Computed values

Calculations on NaLaPd10 (space group P6/mmm) with PBEsol yield an a-axis lattice constant of 5.278 Å, a length of lattice vector c of 8.746 Å, a density ρ of 9.650 g cm⁻³ and an average distance from each atom to its closest neighbor of 2.716 Å.
With PBE, we obtain for Pr3Ni3Pb4 (space group I-43d) an a-axis lattice constant of 9.896 Å.
With PBE, we obtain for Ba2SrZr2SnO9 (space group P3m1) (at 12 GPa) an a-axis lattice constant of 5.801 Å, a length of lattice vector c of 7.092 Å, a density ρ of 6.487 g cm⁻³, an average distance from each atom to its closest neighbor of 2.212 Å, a shortest O–neighbor distance in the first coordination shell of 2.034 Å and a largest O–ligand distance in the first coordination shell of 2.062 Å.
Calculations on C54 TiSi2 (-1.2% uniaxial strain along [010]) with PBE yield an a-axis lattice constant of 4.806 Å, a cell length b of 8.163 Å, a length of lattice vector c of 8.574 Å, a density ρ of 4.109 g cm⁻³, an average distance from each atom to its closest neighbor of 2.542 Å and a shortest Si–neighbor distance in the first coordination shell of 2.533 Å. In experiments on TiSi2 (Fddd), a = 4.8, b = 8.27, c = 8.55 Å (quoted from Rosenkranz and Frommeyer, on the paper's own axes). In experiments on unstrained TiSi2 (orthorhombic, Fddd), the density is 4.15 g/cm³ (theoretical density).
Calculations on TbNiGaSi (space group I4_1/amd) with PBE yield an a-axis lattice constant of 4.002 Å and a length of lattice vector c of 34.64 Å.
With PBEsol, we obtain for SiGeO4 (space group I41md) (+2% uniaxial strain along [001]) an a-axis lattice constant of 6.059 Å, a length of lattice vector c of 5.679 Å, a density ρ of 5.248 g cm⁻³, an average distance from each atom to its closest neighbor of 1.802 Å, a shortest Ge–neighbor distance in the first coordination shell of 1.868 Å and a largest Ge–ligand distance in the first coordination shell of 1.899 Å.
Calculations on ZnSiO3 (space group Cm) (+2% biaxial strain in the (001) plane) with PBEsol yield an a-axis lattice constant of 12.18 Å, a cell length b of 2.868 Å, a length of lattice vector c of 6.119 Å, a density ρ of 4.591 g cm⁻³, an average distance from each atom to its closest neighbor of 1.752 Å and a shortest Zn–neighbor distance in the first coordination shell of 1.838 Å. Experiment gives unstrained ZnSiO3 (ilmenite, R-3) a density of 5.253 g/cm³ (X-ray density, powder X-ray diffraction).
With PBEsol, we obtain for Ga3AlN4 (space group Pm) (+2% biaxial strain in the (001) plane) an a-axis lattice constant of 5.245 Å, a cell length b of 3.228 Å, a length of lattice vector c of 5.409 Å, a density ρ of 5.298 g cm⁻³, an average distance from each atom to its closest neighbor of 1.932 Å and a shortest Ga–neighbor distance in the first coordination shell of 1.944 Å.
Calculations on Sc2InAl2N5 (space group R3m) with PBEsol yield an a-axis lattice constant of 3.078 Å, a length of lattice vector c of 37.70 Å, a density ρ of 5.296 g cm⁻³ and an average distance from each atom to its closest neighbor of 2.153 Å.
Calculations on Si5C3Ge2 (space group Imm2) (+2% uniaxial strain along [001]) with PBE yield an a-axis lattice constant of 3.165 Å, a cell length b of 18.19 Å, a length of lattice vector c of 4.790 Å, a density ρ of 3.875 g cm⁻³, an average distance from each atom to its closest neighbor of 2.018 Å and a shortest C–neighbor distance in the first coordination shell of 1.918 Å.
Calculations on SrCo3Rh4O12 (space group Im-3) with PBE+U yield an a-axis lattice constant of 7.491 Å.
Calculations on antiperovskite Ti3AlC with r2SCAN yield an a-axis lattice constant of 4.170 Å, a density ρ of 4.180 g cm⁻³ and an average distance from each atom to its closest neighbor of 2.258 Å. Measurements on it find a = 4.156 Å (powder).
Calculations on Sr4ZrTi3O12 (space group Pmmm) (at 4 GPa) with PBEsol yield an a-axis lattice constant of 3.948 Å, a cell length b of 5.545 Å, a length of lattice vector c of 11.10 Å, a density ρ of 5.314 g cm⁻³, an average distance from each atom to its closest neighbor of 2.089 Å and a shortest Ti–neighbor distance in the first coordination shell of 1.912 Å.
With r2SCAN+rVV10, we obtain for Sn2SSe (space group Pmn21) an a-axis lattice constant of 4.038 Å, a cell length b of 11.35 Å, a length of lattice vector c of 4.524 Å, a density ρ of 5.582 g cm⁻³ and an average distance from each atom to its closest neighbor of 2.688 Å.
Calculations on HfF2I2 (space group Cmmm) (at 1.5 GPa) with PBE+D3(BJ) yield an a-axis lattice constant of 4.109 Å, a cell length b of 17.38 Å, a length of lattice vector c of 4.099 Å, a density ρ of 5.335 g cm⁻³, an average distance from each atom to its closest neighbor of 2.319 Å and a shortest F–neighbor distance in the first coordination shell of 2.050 Å.
Calculations on NbWS3Se (space group C2/m) (-1.5% biaxial strain in the (100) plane) with PBE+D3(BJ) yield an a-axis lattice constant of 25.03 Å, a cell length b of 3.211 Å, a length of lattice vector c of 5.563 Å, a density ρ of 6.874 g cm⁻³, an average distance from each atom to its closest neighbor of 2.434 Å and a shortest Se–neighbor distance in the first coordination shell of 2.538 Å.
Calculations on Li2SrGeS4 (space group I-42m) (-0.8% biaxial strain in the (001) plane) with LDA yield an a-axis lattice constant of 6.401 Å, a length of lattice vector c of 7.633 Å, a density ρ of 3.210 g cm⁻³, an average distance from each atom to its closest neighbor of 2.352 Å, a shortest Sr–neighbor distance in the first coordination shell of 3.002 Å and a largest Sr–ligand distance in the first coordination shell of 3.125 Å. Measurements on unstrained Li2SrGeS4 (tetragonal, I-42m) find a density of 3.027 g/cm³ (X-ray density). Measurements on unstrained Li2SrGeS4 (I-42m) find a = 6.542, c = 7.751 Å (293 K, diffraction).
With PBEsol, we obtain for Ba3SrTa2O9 (space group P-3m1) (+1% biaxial strain in the (11-20) plane) an a-axis lattice constant of 5.977 Å, a length of lattice vector c of 7.651 Å, a density ρ of 7.113 g cm⁻³, an average distance from each atom to its closest neighbor of 2.179 Å, a shortest Ba–neighbor distance in the first coordination shell of 2.872 Å and a largest Ba–ligand distance in the first coordination shell of 3.008 Å. Experimentally, unstrained Ba3SrTa2O9 (P-3m1) has a = 5.95, c = 7.47 Å (powder).
Calculations on Cd2SSe (space group P3m1) with PBEsol yield an a-axis lattice constant of 4.204 Å, a length of lattice vector c of 6.865 Å, a density ρ of 5.308 g cm⁻³, an average distance from each atom to its closest neighbor of 2.548 Å, a shortest Cd–neighbor distance in the first coordination shell of 2.520 Å and a largest Cd–ligand distance in the first coordination shell of 2.635 Å.
Calculations on Pb2LaNbO6 (space group C2/m) (+0.5% biaxial strain in the (010) plane) with PBE yield an a-axis lattice constant of 10.19 Å, a cell length b of 5.951 Å, a length of lattice vector c of 6.309 Å, a density ρ of 7.722 g cm⁻³, an average distance from each atom to its closest neighbor of 2.146 Å and a shortest Pb–neighbor distance in the first coordination shell of 2.472 Å.
With PBE+D3(BJ), we obtain for VTaSe4 (space group P-6m2) (-3% biaxial strain in the (0001) plane) an a-axis lattice constant of 3.266 Å, a length of lattice vector c of 12.62 Å, a density ρ of 7.799 g cm⁻³, an average distance from each atom to its closest neighbor of 2.520 Å, a shortest V–neighbor distance in the first coordination shell of 2.474 Å and a largest V–ligand distance in the first coordination shell of 2.474 Å.
Calculations on K2MnF5 (space group C2/m) with PBE+U yield an a-axis lattice constant of 13.00 Å, a cell length b of 5.949 Å, a length of lattice vector c of 7.510 Å and a conventional unit-cell parameter β of 116.8 deg.
Calculations on FeCo2As2O9 (space group I4cm) with PBE+U yield an a-axis lattice constant of 9.298 Å and a length of lattice vector c of 9.578 Å.
Calculations on a 2D sheet of SnHfS2Se2 with PBEsol yield an a-axis lattice constant of 3.651 Å, a cell length b of 6.456 Å, an average distance from each atom to its closest neighbor of 2.589 Å and a vertical height h between the lowest and highest atoms of 3.264 Å.